Simulation summary

When unstrained CdTe (F-43m) is measured, the volume is 34.01 Å³/atom (diffraction). r2SCAN meta-GGA predicts that zinc-blende CdTe (F-43m) (+1.5% biaxial strain in the (001) plane) has a V/N of 36 Å³/atom. PET-MAD-S 1.6 (machine-learned potential) predicts that Si₄GeSn₃ (No. 8) (+1% uniaxial strain along [100]) has a V/N of 26 Å³/atom.